r²SCAN gives Ca3NbO6 in R-3 an average net Bader charge per Ca atom of 1.59 e, an average net Bader charge per Nb atom of 2.87 e and an average net Bader charge per O atom of -1.27 e. r²SCAN gives ZnLi2GeS4 in Pna21 an EFG V_zz (Zn) of -0.99 ×10²¹ V/m², an EFG asymmetry (Zn) of 0.59, a size of the Zn NMR quadrupolar coupling C_Q of 2.93 MHz, a highest zero-field quadrupole resonance frequency of the Zn nuclei of 0.829 MHz, an EFG V_zz (Ge) of 0.64 ×10²¹ V/m² and an EFG asymmetry (Ge) of 0.93. r²SCAN predicts that Sc4NiC2Bi in P-6m2 has a formation energy of -0.57 eV/atom. r²SCAN predicts that Pd12Mn3Si in P4/mmm has a Mn 3d electron count per atom (filled states) of 5.4, a barycentre of the filled part of the Mn 3d band referenced to the Fermi energy of -2.87 eV, a Pd 4d electron count per atom (filled states) of 9.3, a barycentre of the filled part of the Pd 4d band referenced to the Fermi energy of -2.77 eV, a Si 3p electron count per atom (filled states) of 2.5 and a barycentre of the filled part of the Si 3p band referenced to the Fermi energy of -4.59 eV. r²SCAN gives ZnAgPtBa2 in P21/m a cell volume per atom of 30.5 A^3/atom. r²SCAN gives IrRuMnGe in F-43m a formation energy of -0.36 eV/atom. r²SCAN predicts that SnGa6Zn3 in Cmc21 has a Zn 3d projected DOS at the Fermi level (states/eV per Zn atom) of 0.011, a Ga 4s projected DOS at the Fermi level (states/eV per Ga atom) of 0.087, a Ga 4p projected DOS at the Fermi level (states/eV per Ga atom) of 0.29, a Sn 5s projected DOS at the Fermi level (states/eV per Sn atom) of 0.061 and a Sn 5p projected DOS at the Fermi level (states/eV per Sn atom) of 0.45. r2SCAN+rVV10 gives rhombohedral Bi2Te3 in R-3m an elastic stiffness C11 of 70.1 GPa, an elastic stiffness C12 of 18.8 GPa, an elastic stiffness C13 of 18.5 GPa, an elastic stiffness C33 of 32.2 GPa, an elastic stiffness C44 of 19.5 GPa and an elastic stiffness C14 of -10.2 GPa. Experiment gives it a C11 of 68.47 GPa (single crystal, 300 K), a C12 of 21.77 GPa (single crystal, 300 K), a C13 of 27 GPa (280 K, ultrasound), a C33 of 52 GPa (Brillouin scattering near the c axis) and a C44 of 27.4 GPa (at room temperature, on a single crystal). r²SCAN predicts that CuYb2Ge6 in Amm2 has an average net Bader charge per Yb atom of 1.41 e, an average net Bader charge per Cu atom of -0.36 e and an average net Bader charge per Ge atom of -0.41 e. r²SCAN predicts that AlAg2Mg in Fm-3m has an Ag 4d electron count per atom (filled states) of 9.8, a barycentre of the filled part of the Ag 4d band referenced to the Fermi energy of -5.86 eV, an Al 3p electron count per atom (filled states) of 3.2 and a barycentre of the filled part of the Al 3p band referenced to the Fermi energy of -3.29 eV. r²SCAN gives WTiMgO6 in P-31c a formation energy of -2.80 eV/atom. r2SCAN+U+rVV10 gives Tl2MnBr4 in P21/m a mean Bader atomic volume of thallium of 32.0 Å3, a mean Bader atomic volume of manganese of 14.3 Å3 and a mean Bader atomic volume of bromine of 38.0 Å3.